Computed values

Compound	Symmetry	Case	Theory	Result	experiment
cubic TlPdCrF₆	#216	-	r2SCAN+U	computed band gap 1.48 eV	-
RbInBr4	I41/a	-	r2SCAN+rVV10	formation energy -1.35 eV per atom	-
monoclinic GdNbO₄	#15	-	r2SCAN	mean binding energy of Li in the voids 0.19 eV per atom; swelling on filling with Li 6.8 %; mean voltage on filling with Li 0.19 V; Li atoms taken up per formula unit 1; energy above rivals once filled with Li 159 meV per atom	-
MgAgSn	R-3m	-	r2SCAN	formation energy -0.04 eV per atom	-
tetragonal Ba₃Fe₂F₁₀	#139	-	r2SCAN	net magnetic moment 0.00 μB per atom	-
tetragonal CrWO₄	#109	-	r2SCAN+U	spin polarisation of a current along its best direction 0.0 %; largest altermagnetic splitting 0.00 eV; mean altermagnetic splitting 0.000 eV; lead of the best altermagnetic order over the best other -29.9 meV per magnetic atom	-
monoclinic Y₃N₂Br₃	#12	-	HSE06	computed least direct gap 3.06 eV; density 4.57 g/cm³; energy above competing phases 58 meV/atom	-
hexagonal NaSrAs	#189	-	r2SCAN	energy above competing phases -74 meV/atom	-
trigonal MgAs₂O₆	#162	-	r2SCAN	computed band gap 4.05 eV	-
WNBr3	P-421m	-	r2SCAN+rVV10	density 5.70 g/cm³; energy above competing phases 94 meV/atom; cohesive energy 4.00 eV/atom	-
monoclinic CaMg(CO₃)₂	#14	-	r2SCAN	volume 10.9 Å³ per atom	CaMg(CO3)2 (R-3): volume = 10.67 Å³/atom (297 K, diffraction)
cubic CsRbZrI₆	#216	gap: HSE06	the Bethe-Salpeter equation (on r2SCAN's bands, from HSE06's gap)	photon energy of the first bright exciton (counted from HSE06's gap) 2.09 eV	-
Sr2VSb3O12	P2	no spin	r2SCAN+U	density 5.12 g/cm³	-
Cs3KHgSe3	P-62c	-	PET-MAD, harmonic (on a structure that the potential relaxed and DFT didn't)	lowest optical phonon at Γ (negative if imaginary) by a learned potential -42 cm⁻¹; highest phonon at Γ without the LO shift by a learned potential 183 cm⁻¹; lowest phonon among the waves that double the cell (negative if imaginary) by a learned potential -34 cm⁻¹; most imaginary phonon (negative, or 0 if there is none) by a learned potential -42 cm⁻¹; top of the phonon spectrum by a learned potential 192 cm⁻¹	-
orthorhombic NbMo₃	#71	-	r2SCAN	density 9.78 g/cm³; energy above competing phases 2 meV/atom; cohesive energy 5.92 eV/atom; states at Fermi level 0.48 per eV per atom	-
Ba2TaMoO6	P63/mmc	no spin	r2SCAN	density 7.80 g/cm³; cohesive energy 6.37 eV/atom; states at Fermi level 0.481 per eV per atom	-
rhombohedral Ba₂CoTaO₆	#166	-	r2SCAN+U	density 7.60 g/cm³; energy above competing phases 42 meV/atom	-
trigonal ScTi₂Cu₂P₄	#164	treated as non-magnetic	r2SCAN	shear modulus 76 GPa; Young's modulus 190 GPa	-
orthorhombic Pb₂PdF₆	#64	-	r2SCAN	formation energy -2.19 eV per atom	-
trirutile CrTa₂O₆	#136	-	r2SCAN	net magnetic moment 0.00 μB per atom	-
orthorhombic FeTe	#38	-	r2SCAN	net magnetic moment 0.00 μB per atom	-
hexagonal Cs₃MnBr₅	#193	-	r2SCAN+rVV10	formation energy -1.73 eV per atom	-
Ba2SrF6	Fm-3m	-	r2SCAN+U	density 5.02 g/cm³; energy above competing phases 456 meV/atom	-
rhombohedral Rb₇Pd₆PtF₂₁	#148	-	r2SCAN linear response, mean field	mean-field Néel temperature by linear response 1066 K	-